DFT results

crystal; space group; case; theory; remark; result; experiment
tetragonal La₂AsPO₈; I4̄; +1% [100] uniaxial strain; HSE; -; "lattice constant c 11.83 Å; density 5.509 g/cm³; mean distance to the nearest neighbour 1.762 Å; shortest distance from P to its first shell of neighbours 1.547 Å; longest distance from P to its first shell of neighbours 1.548 Å; mean transverse strain -0.380 %"; -
tetragonal Al₄NiRh₃; P4/mmm; -; SevenNet-0 (machine-learned potential); -; "elastic constant C44 52.13 GPa; Poisson's ratio (Hill average) 0.405; longitudinal speed of sound in a polycrystal 5.491 km/s; transverse speed of sound in a polycrystal 2.193 km/s; elastic Debye temperature 312.8 K"; -
Hg2Cd2S3Se; P4/mmm; -; MACE-MPA-0 (machine-learned potential); -; volume 22.2 Å³ per atom; -
orthorhombic SnCoCuSe₄; Imma; -; PBEsol+DMFT; -; "largest lasting moment of a d shell in the paramagnet 0.134 μB; largest instantaneous moment of a d shell 1.345 μB"; -
hexagonal FeMn₃Sc₂; P6₃/mmc; -; SevenNet-l3i5 (machine-learned potential); without LO-TO splitting; highest zone-center phonon frequency 304 cm⁻¹; -
triclinic FeAuIBr₃; P1; -; r²SCAN+D3(BJ); doubtful; hole mass (harmonic mean over directions) 0.933 m_e; -
tetragonal In₂PdMg₅; I4/mmm; ε_biax = +0.5% in the (001) plane; mBEEF; -; "energy relative to the unstrained cell 0.365 meV/atom; mean in-plane stress, positive in tension 0.464 GPa"; -
orthorhombic Cd₂Zn₂S₂SeTe; Amm2; -; r²SCAN; -; volume 25.4 Å³ per atom; -
YB2C; Pmma; on the lattice of UB2C; HISS; -; density of states within about 0.2 eV of the Fermi level 0.184 states/eV per atom; -
orthorhombic AlGa₅P₂As₄; Pmm2; -; SCAN; -; hole mass (harmonic mean over directions) 0.170 m_e; -
trigonal V₆CO₂; P3̄1m; -; PET-MAD-S 1.6 (machine-learned potential); -; volume 10.5 Å³ per atom; -
orthorhombic Ta₆Te₃S; Amm2; under 6 GPa; HSE06+D3(BJ); -; density of states within about 0.2 eV of the Fermi level 0.481 states/eV per atom; -
tetragonal Fe₄PdCo₂; I4mm; -; HSE; -; net magnetic moment 2.26 μB per atom; -
Ag3GeF7; R3m; -; r²SCAN; -; median energy of the optical transitions 9.648 eV; -
rhombohedral ZnHg₂CdTe₄; R3m; -; LDA; -; formation energy -0.15 eV per atom; -
HfNb2MoC4; C2/m; +1.5% uniaxial strain along [001]; MS-PBEl; -; volume 11.3 Å³ per atom; -
tetragonal InCuPd₂; P4/mmm; (110) in-plane biaxial strain of +2%, no out-of-plane cell relaxation; r²SCAN; -; "mean distance to the nearest neighbour 2.786 Å; shortest distance from Pd to its first shell of neighbours 2.786 Å; longest distance from Pd to its first shell of neighbours 2.930 Å"; -
tetragonal TaPbNO₂; P4/mmm; -; SevenNet-l3i5 (machine-learned potential); -; "shear modulus (Hill average) 101.8 GPa; Young's modulus (Hill average) 260.7 GPa; elastic constant C11 373.1 GPa; elastic constant C12 104.6 GPa; elastic constant C13 107.1 GPa; elastic constant C33 398.6 GPa"; -
trigonal MoVSi₃C₅; P3m1; -; GGA-PBEsol; -; density of states within about 0.2 eV of the Fermi level 0.284 states/eV per atom; -
monoclinic Pt₃CrTe₈; C2/m; -; rev-vdW-DF2; -; formation energy -0.31 eV per atom; -
cubic SrBa₃Po₄; Pm3̄m; -; r²SCAN; -; volume 45.2 Å³ per atom; -
trigonal Ni₂Ir₇; P3̄1m; -; HISS; -; volume 13.2 Å³ per atom; -
orthorhombic PtRhMo₂; Cmmm; applied [100]–[010] shear of +2.25%; PBEsol+DMFT; -; "largest lasting moment of a d shell in the paramagnet 0.157 μB; largest instantaneous moment of a d shell 1.774 μB; mass enhancement of the quasiparticles 1.136"; -
monoclinic Fe₂CrS₄; Cm; -; vdW-DF-C09; doubtful: the cells may be in different spin or electronic states, so their differences needn't come from the stated change; density of states within about 0.2 eV of the Fermi level 1.139 states/eV per atom; -
monoclinic Na₃SiTe₃; C2/m; -; GGA-PBEsol; -; "density 3.788 g/cm³; mean distance to the nearest neighbour 2.775 Å; lattice constant a 9.030 Å; lattice constant b 12.86 Å; lattice constant c 8.295 Å; β of the conventional cell 119.1 °"; Na3SiTe3 (K6Sn2Te6 type, P21/c): density = 3.7 g/cm³ (direct density measurement)
Ta; Im-3m; -; rev-vdW-DF2; -; volume 18.0 Å³ per atom; volume = 18.06 Å³/atom (diffraction)
hexagonal Zr₆HfSc; P6̄m2; -; LDA; -; calculated band gap 0.00 eV; -
tetragonal SnGeSi₂N₄; I4̄; -; optB86b-vdW; -; density of states within about 0.2 eV of the Fermi level 0.140 states/eV per atom; -
triclinic CdClI; P1̄; -; r²SCAN+D3(BJ); -; volume 30.5 Å³ per atom; -
Al2B2P3Sb; R3m; -; r²SCAN; -; calculated band gap 0.82 eV; -
C16H11IS; P1; -; rVV10; -; volume 11.3 Å³ per atom; -
L21 Co₂MnGe; -; (001) in-plane biaxial strain of +1.6%, no out-of-plane cell relaxation; GGA-PBEsol; -; "density of states within about 0.2 eV of the Fermi level 0.332 states/eV per atom; mean Fermi velocity 4.921 10⁵ m/s; spin polarisation near the Fermi level 95.44 %; largest spin moment on one atom 3.031 μB; energy relative to the unstrained cell 8.289 meV/atom; mean in-plane stress, positive in tension 7.215 GPa"; unstrained Co2MnGe (Fm-3m): ordered moment = 3.61 μB (for Mn, spin moment, neutron scattering)